When the ruthenium cobalt nickel silicide Ru$_2$CoNiSi$_4$ (Cmmm) ((010) in-plane biaxial strain of +1.5%) is calculated with LDA, the calculated band gap is 0.0 eV.
We ran GGA-PBEsol on rutile ZnF$_2$ (P4$_2$/mnm) (remark: without LO-TO splitting) and found that its highest zone-center phonon is 508 cm⁻¹. Measurements on it find a highest zone-centre phonon of 522 cm⁻¹ (polarized Raman scattering at room temperature).
We ran optB88-vdW on the Mg-Pd-Ag compound MgPd$_2$Ag (P4/mmm) and found that its volume is 16 Å³ per atom.
We ran r²SCAN on SrCa$_3$SiGe (Cm) and found that its hole mass (harmonic mean over directions) is 0.471 m_e and its energy relative to the Pm order is -0.001 meV/atom.
When the calcium cadmium oxide Ca$_2$CdO$_3$ (Immm) is calculated with LDA, the elastic Debye temperature is 527.2 K.
We ran OFR2 on the platinum silicide Pt$_7$Si (Fm$\bar{3}$m) and found that its density of states within about 0.2 eV of the Fermi level is 1.053 states/eV per atom.
When the lead iridium oxide Pb$_2$IrO$_4$ (I4/mmm) is calculated with OFR2, the volume is 14 Å³ per atom.
We ran GGA-PBEsol on the Co-Pd-Ni compound Co$_2$Pd$_2$Ni$_3$ (C2/m) and found that its magnetic moment is 0.9 μB per atom.
When the silver oxide Ag$_2$O (R$\bar{3}$m) ((0001) in-plane biaxial strain of +3.6%) is calculated with PET-MAD-S 1.6 (machine-learned potential), the energy relative to the unstrained cell is 8.876 meV/atom and the mean in-plane stress, positive in tension is 2.554 GPa.
When the Rh-Pt-Al compound Rh$_5$PtAl$_6$ (Cmmm) is calculated with SevenNet-l3i5 (machine-learned potential), the shear modulus (Hill average) is 40.31 GPa, the Young's modulus (Hill average) is 113.0 GPa, the Poisson's ratio (Hill average) is 0.401, the longitudinal speed of sound in a polycrystal is 5.289 km/s, the transverse speed of sound in a polycrystal is 2.147 km/s and the elastic Debye temperature is 301.8 K.
We ran HISS on the scandium palladium zinc silicide Sc$_2$Pd$_3$ZnSi$_4$ (P$\bar{4}$m2) and found that its calculated band gap is 0.0 eV.
We ran r²SCAN on CaInF6 (Fm-3m) and found that its bulk modulus is 54 GPa.